First-principles data

Formula	Symmetry	Case	Theory	Remark	Result	experiment
tetragonal LiBiTi2O6 (lithium bismuth titanium oxide)	P4mm	-	PBEsol	-	hole effective mass (harmonic mean over directions) 0.523 m_0	-
CdI2-type HfS2	-	uniaxially strained by -3% along [11-20]	r2SCAN+D3(BJ)	without LO-TO splitting	highest optical phonon frequency at Γ 346 cm^-1	unstrained HfS2 (1T, P-3m1): highest zone-centre phonon 337.4 cm⁻¹ (single crystal, 300 K, Raman scattering)
cubic RbYRuH6 (rubidium yttrium ruthenium hydride)	F-43m	keeping the KYRuH6 lattice	r²SCAN	-	softest optical mode frequency at q = 0 (negative if unstable) 104.5 cm^-1; relative permittivity εr (electronic contribution, averaged over directions) 4.998; n∞ (orientational average) 2.236; birefringence (ne − no) 0.000	-
orthorhombic In3AsN2	Cmc2_1	-	PBEsol+D3(BJ)	doubtful: it includes the strain energy of another functional's geometry	E_f -0.12 eV atom⁻¹	-
monoclinic Ca3Hg2P4 (calcium mercury phosphide)	C2/m	keeping the Ca3Zn2P4 lattice	HSE06	-	density of states within about 0.2 eV of the Fermi energy 0.032 states/eV per atom	-
hexagonal Pd2Si3 (palladium silicide)	P6_3/mmc	-	rev-vdW-DF2	-	density of states within about 0.2 eV of the Fermi energy 0.297 states/eV per atom	-
hexagonal Mg3PtAl3Si2 (magnesium platinum aluminum silicide)	P-62m	-	PBEsol	-	intrinsic resistivity at 300 K 11.4 μΩ-cm	-
tetragonal ScInN2 (scandium indium nitride)	P-4m2	uniaxially strained by +0.75% along [001]	HSE06+BSE	-	589 nm refractive index with excitonic contributions included 2.813	-
hexagonal YNiSi (yttrium nickel silicide)	P6_3/mmc	-	LDA	doubtful: it includes the strain energy of another functional's geometry	E_f -0.84 eV atom⁻¹	-
In4Al3As2Sb5	R3m	+3% uniaxial strain along [0001]	MACE-MPA-0 (machine-learned potential)	-	softest optical mode frequency at q = 0 (negative if unstable) 21.45 cm^-1	-
orthorhombic Nb4CN3	Fmm2	-	MACE-MPA-0 (machine-learned potential)	-	incompressibility 360 GPa	-
rhombohedral Ta3Sb2 (tantalum antimonide)	R-3m	keeping the Sc3Sb2 lattice	MACE-MPA-0 (machine-learned potential)	without LO-TO splitting	highest optical phonon frequency at Γ 143 cm^-1	-